Computed values

When monoclinic Mg6SeS5 [No. 12] is calculated with HSE06, the average volume per atom is 18.0 Å³/atom.

When rhombohedral BiTlTe2 [No. 160] is calculated with r2SCAN, the average volume per atom is 36.2 Å³/atom.

When orthorhombic NbFePbBaO6 [No. 31] is calculated with r2SCAN, the average volume per atom is 13.2 Å³/atom.

Measurements on As4S3 (Pnma) find a volume of 26.08 Å³/atom (diffraction). When rhombohedral As4S3 [No. 160] is calculated with r2SCAN+rVV10, the average volume per atom is 25.9 Å³/atom.

When monoclinic AlGa7Sb4As4 [No. 3] is calculated with r2SCAN+rVV10, the average volume per atom is 25.4 Å³/atom.

When Zn2GaSbO6 [R3] is calculated with HSE06, the average volume per atom is 10.4 Å³/atom.

When Mg3AlHfTi3N8 [R-3m] is calculated with PBEsol, the average volume per atom is 9.7 Å³/atom.

When tetragonal AlGaIn2P4 [No. 121] is calculated with r2SCAN, the average volume per atom is 22.9 Å³/atom.

When monoclinic Rh3VTaMgSb3 [No. 8] is calculated with SCAN, the average volume per atom is 18.8 Å³/atom.

When Cs3Ag2GaS4 [P21/c] is calculated with r2SCAN+rVV10, the average volume per atom is 32.5 Å³/atom.

When rhombohedral Mg5OS4 [No. 166] is calculated with r2SCAN+rVV10, the average volume per atom is 15.7 Å³/atom.

In the lab, HoNaS2 (R-3m) shows a volume of 22.39 Å³/atom (293 K, diffraction). When rhombohedral HoNaS2 [No. 166] is calculated with r2SCAN+rVV10, the average volume per atom is 21.9 Å³/atom.

We ran r2SCAN on monoclinic AlInSe3S2 [No. 9] and found that its average volume per atom is 26.5 Å³/atom.

When orthorhombic VTi4B2S2 [No. 64] is calculated with PBEsol, the average volume per atom is 12.2 Å³/atom.

When monoclinic Zr7HfO12S4 [No. 4] is calculated with r2SCAN, the average volume per atom is 12.8 Å³/atom.

We ran r2SCAN+rVV10 on monoclinic Pb8LiCs7 [No. 15] and found that its average volume per atom is 44.9 Å³/atom.

In experiments on PbCO3 (Pnma), the volume is 13.50 Å³/atom (diffraction). When hexagonal PbCO3 [No. 186] is calculated with rev-vdW-DF2, the average volume per atom is 13.5 Å³/atom.

When Rb6In3As5 [Cmce] is calculated with r2SCAN+rVV10, the average volume per atom is 33.9 Å³/atom.

We ran r2SCAN+rVV10 on monoclinic Bi4Ta20Y4Sb7O4 [No. 10] and found that its average volume per atom is 19.5 Å³/atom.

When orthorhombic Y2Te7 [No. 63] is calculated with rev-vdW-DF2, the average volume per atom is 30.5 Å³/atom.

We ran r2SCAN+D4 on trigonal WSeS [No. 164] and found that its average volume per atom is 19.5 Å³/atom.

We ran rev-vdW-DF2 on BiTe5 [Cmcm] and found that its average volume per atom is 33.1 Å³/atom.

We ran PBEsol on Cu37Ga9Si6 [R3m] and found that its average volume per atom is 12.1 Å³/atom.

We ran r2SCAN+rVV10 on ZrTiO4 [P21] and found that its average volume per atom is 10.6 Å³/atom.